First-principles data

| Compound | Space group | System | experiment | Theory | Remark | Result |
|---|---|---|---|---|---|---|
| GeSi₃ | P3m1 | +2.4% biaxial strain in the (0001) plane | - | GLLB-SC | - | calculated min. direct gap 0.746 eV |
| Sc₂AgSn | F4̄3m | - | - | MACE-MPA-0 (machine-learned potential) | - | volume per atom 22.0 Å³ per atom |
| Cd₄Se₃Te | P3m1 | - | - | DFT-PBE | - | calculated min. direct gap 0.167 eV |
| ZrTiSe4 | P-4m2 | - | - | DFT-PBEsol | doubtful | average DOS within approximately ±0.2 eV of the Fermi level 0.128 states/eV per atom |
| CsCl-type ZrRu | - | +1.2% biaxial strain in the (001) plane | - | DFT-r2SCAN | - | lowest zone-centre optic mode frequency (negative when imaginary) 179.4 1/cm |
| InAlGa₂N₃P | Pm | - | - | SevenNet-0 (machine-learned potential) | - | volume per atom 14.6 Å³ per atom |
| AlTiO₃ | P3m1 | at 4.5 GPa | - | DFT-PBEsol | - | volume per atom 10.2 Å³ per atom |
| HZO (HfZrO₄) | Pc | -0.8% biaxial strain in the (001) plane | - | vdW-DF | - | volume per atom 11.7 Å³ per atom |
| InGa3Al2N6 | Cm | - | - | RPBE | - | hole effective mass (harmonic mean over directions) 0.617 m0 |
| wurtzite indium arsenide | - | - | InAs (wurtzite, P63mc): band gap 0.48 eV (nanostructure, 10 K, polarized photocurrent spectroscopy) | DFT-HSE06 | - | calculated bandgap energy 0.19 eV |
| Pb₂SnTiO₆ | P4mm | - | - | GW (G0W0@PBE) | - | calculated bandgap energy 3.26 eV |
| YAl5N6 | C2/m | - | - | rev-vdW-DF2 | - | calculated bandgap energy 1.81 eV |
| HfGe2NbO8 | C222 | -2.4% uniaxial strain along [010] | - | DFT-PBE | - | maximum distance from O to its first-shell neighbors 2.116 Å; mean transverse strain ε_trans 0.661 % |
| Ga₄TeSe₂S | P3m1 | - | - | DFT (LDA) | - | formation energy per atom -0.51 eV/atom |
| wurtzite silicon carbide | - | - | SiC (3C, F-43m): smallest direct gap 6.0 eV (298 K) | DFT-PBE | - | calculated min. direct gap 3.974 eV |
| Ge₅Si₃ | P3m1 | - | - | DFT-PBE | - | volume per atom 22.6 Å³ per atom |
| Cd4HgSe5 | P3m1 | P3m1 order with 10% unlike pairs | - | MACE-MPA-0+D3(BJ) (machine-learned potential) | - | volume per atom 29.1 Å³ per atom |
| Mg2CdZnS4 | Cm | - | - | DFT-PBEsol | - | bulk modulus B0 63 GPa |
| GaAlBi2 | P3m1 | - | - | DFT-PBE | - | volume per atom 33.4 Å³ per atom |
| CsLaSb₂O₇ | P4/mmm | - | - | DFT-PBE | doubtful: the gap is so narrow that the bands may be crossed or inverted | calculated min. direct gap 0.185 eV |
| TlMnF₄ | P4̄3m | - | - | DFT-PBEsol | - | calculated bandgap energy 0.00 eV |
| In2PAs | P3m1 | +1% biaxial strain in the (0001) plane | - | DFT-r2SCAN | - | lattice constant a 4.290 Å; unit-cell parameter c 20.69 Å; calculated density 5.070 g cm⁻³; average nearest-neighbour interatomic distance 2.593 Å; minimum distance from In to its nearest neighbors 2.561 Å; maximum distance from In to its first-shell neighbors 2.643 Å |
| Cs₂CuAlI₆ | Fm3̄m | - | - | PET-MAD-S 1.6 (machine-learned potential) | - | volume per atom 37.3 Å³ per atom |
| NiClI | - | sheet, -1% biaxial strain in its plane | - | DFT-PBEsol | - | average nearest-neighbour interatomic distance 2.491 Å; out-of-plane distance between the outermost atoms 2.799 Å; minimum distance from Cl to its nearest neighbors 2.416 Å; maximum distance from Cl to its first-shell neighbors 2.416 Å |